DFT results

K2ClBr (C2/m), +6.75% shear strain between [100] and [010] by DFT (r2SCAN) -> theoretical smallest direct gap 5.227 eV
rock-salt tin(II) telluride (No. 225) by PBEsol+SOC -> theoretical smallest direct gap 0.171 eV; vs measured: band gap = 0.2 eV
InGaAlP3 (P3m1), +2% biaxial strain in the (0001) plane by HSEsol -> theoretical smallest direct gap 1.726 eV
TiSiO4 (titanium orthosilicate) (No. 113), same cell size and shape as GeSiO4 by LAK -> theoretical smallest direct gap 2.248 eV
Si5P6O25 (No. 148), +1.2% equibiaxial strain in (0001) by DFT-PBEsol -> theoretical smallest direct gap 5.439 eV
Mg4S2SeTe (No. 156), -3% equibiaxial strain in (0001) by HSE06@PBE -> theoretical smallest direct gap 1.817 eV
FeCl3 (iron(III) chloride), sheet by DFT-PBE -> theoretical smallest direct gap 0.741 eV
InGaB2N4 (No. 111) by DFT-PBE -> theoretical smallest direct gap 1.760 eV
PbZrO2Se (No. 123) by PBE0 -> theoretical smallest direct gap 2.270 eV
h-boron nitride (No. 194), (0001)-plane biaxial strain: +2.4%, cell clamped out of plane by PBE0@PBE -> theoretical smallest direct gap 5.338 eV; vs measured: BN (hexagonal (h-BN), P63/mmc): smallest direct gap = 6.4 eV (film, 300 K, photocurrent spectroscopy)
Cs2PbSnI6 (Pmc21), +1.5% biaxial strain in the (001) plane by DFT (LDA) -> theoretical smallest direct gap 2.064 eV; vs measured: Cs2PbSnI6 (alloy, Pnma): band gap = 1.35 eV (film, optical absorption onset)
SrAl2ZrO6 (No. 155) by HSE06@PBE -> theoretical smallest direct gap 5.550 eV
Al12Sb3PAs8 (No. 8), +1% equibiaxial strain in (001) by PBE0@PBE -> theoretical smallest direct gap 2.699 eV
tetragonal perovskite BTO, +1.5% equibiaxial strain in (100) by HSEsol -> theoretical smallest direct gap 3.655 eV; vs measured: unstrained BaTiO3 (P4mm): smallest direct gap = 3.05 eV (298 K, optical absorption)
BaCa2As2 (No. 164) by DFT-PBEsol -> theoretical smallest direct gap 1.401 eV
SrPbF4 (No. 166), (0001)-plane biaxial strain: +2%, cell clamped out of plane by HSE06@PBE -> theoretical smallest direct gap 6.349 eV
Mg3Zn2Cd3Te8 (Pm) by HSE06@PBE -> theoretical smallest direct gap 1.896 eV
MoSeTe (No. 164), -1.2% equibiaxial strain in (0001) by GW (G₀W₀@LDA) (remark: doubtful) -> theoretical smallest direct gap 1.683 eV
MoWSe4 (P-3m1), +1.2% uniaxial strain along [11-20] by HSE06@PBE -> theoretical smallest direct gap 1.900 eV; vs measured: unstrained MoWSe4 (alloy, P63/mmc): smallest direct gap = 1.56 eV (optical absorption at room temperature)
cubic perovskite rubidium lead triiodide by PBEsol0 -> theoretical smallest direct gap 2.466 eV
GeSiO4 (P63) by SCAN -> theoretical smallest direct gap 5.062 eV
InGaZnO4 (R3m), +1.5% biaxial strain in the (0001) plane, other dimensions held by HSE03 -> theoretical smallest direct gap 2.444 eV; vs measured: unstrained InGaZnO4 (R-3m): band gap = 3.5 eV (single crystal)
Pb3SSe2 (No. 12), (001)-plane biaxial strain: +3.6%, cell clamped out of plane by HSEsol -> theoretical smallest direct gap 0.939 eV
TiSiC2 (No. 160), +2% equibiaxial strain in (0001) by DFT-PBEsol -> theoretical smallest direct gap 1.414 eV
Cd2SSe (No. 156), -4.5% equibiaxial strain in (0001) by HSE06@PBE -> theoretical smallest direct gap 1.405 eV
rhombohedral germanium monotelluride, -1.5% equibiaxial strain in (0001) by revPBE -> theoretical smallest direct gap 0.899 eV
MgB2ZrO6 (No. 148), -2.25% equibiaxial strain in (0001) by HSE06@PBE -> theoretical smallest direct gap 6.609 eV
Zn2HfPbO6 (No. 146) by rSCAN -> theoretical smallest direct gap 1.981 eV
Sn3PO4F3 (No. 146), (0001)-plane biaxial strain: +1%, cell clamped out of plane by HSE06@PBE -> theoretical smallest direct gap 5.051 eV; vs measured: unstrained Sn3PO4F3 (R3): band gap = 4.31 eV (powder, 295 K, diffuse reflectance)
PbSi4C5 (R3m) by DFT (r2SCAN) -> theoretical smallest direct gap 1.123 eV
CdI2-type magnesium iodide, +1.2% equibiaxial strain in (0001) by PBE+D3(BJ) -> theoretical smallest direct gap 3.577 eV
NaBiF4 (sodium bismuth fluoride) (No. 166) by PBE+D3 -> theoretical smallest direct gap 4.291 eV